DFT results

compound  symmetry  system  method  remark  result  experimental value
KPt₂Be₄Se₂  P4/mmm, #123  -  the learned potential PET-MAD, at its own relaxed structure and not DFT's  -  MLIP-relaxed volume 16.43 Å^3/atom; formation energy from geometry optimization with a machine learning interatomic potential alone -0.675 eV atom⁻¹; ML-potential energy above competing phases at the potential's own optimised structure 254 meV/atom  -
CsNiF₃  Pm3̄m, #221  -  r2SCAN+U  -  average volume per atom 15 Å^3/atom  CsNiF3 (P63/mmc): volume 17.60 Å³/atom (diffraction)
LaF₃  P6₃/mmc, #194  no spin  r²SCAN  -  theoretical band gap 6.8 eV  LaF3 (P-3c1): band gap 10.0 eV (approximate)
Na₂Ni₂F₉  R3, #146  -  r2SCAN+U  the magnetic order is undecided  largest local moment 2.15 μ_B; saturation magnetisation μ_0M_s 0.23 T; magnetic energy difference ΔE = E_other − E_FM (lowest-energy other order) 0.0 meV per magnetic atom  -
LiBa₂InO₄  I4̄, #82  -  r²SCAN  -  net magnetization 0.0 μB/atom  -
OsO₂F  Cc, #9  -  a study of an altermagnet's splitting in HSE06 (with r2SCAN+rVV10's k-mesh correction)  -  HSE06-calculated average altermagnetic (AM) splitting of opposite-spin bands 0.097 eV  -
YbTa₂O₆  P3̄1m, #162  -  r²SCAN  -  net magnetization 0.0 μB/atom  -
YPI  P2₁/c, #14  -  rVV10  -  crystal density 4.37 g/cm^3  -
NbS₂I₂  P1̄, #2  -  HSEsol  -  average volume per atom 30 Å^3/atom  -
NdRuSi₂  P2₁/m, #11  -  PBE  -  average volume per atom 19 Å^3/atom  volume 18.17 Å³/atom (diffraction)
CsAlCl₄  I4₁/a, #88  -  r2SCAN+rVV10  -  net magnetization 0.0 μB/atom  -
Li₃GaH₆  R3̄, #148  -  r²SCAN  -  average volume per atom 9 Å^3/atom  -
TiSnS3  Pnma  -  r2SCAN+rVV10  -  chain binding energy 437 meV/Å; chain binding energy excluding the van der Waals correction 207 meV/Å  -
CdSO₄  I4̄, #82  -  r²SCAN  -  formation energy from the elements -1.5 eV atom⁻¹  CdSO4 (Pmn21): formation enthalpy -933.2 kJ/mol (powder, standard thermochemical table)
Ac₂FeAlO₆  P4/mbm, #127  -  r2SCAN+U  -  formation energy from the elements -3.3 eV atom⁻¹  -
AgCuS  P6₃/mmc, #194  -  r²SCAN  -  net magnetization 0.0 μB/atom  -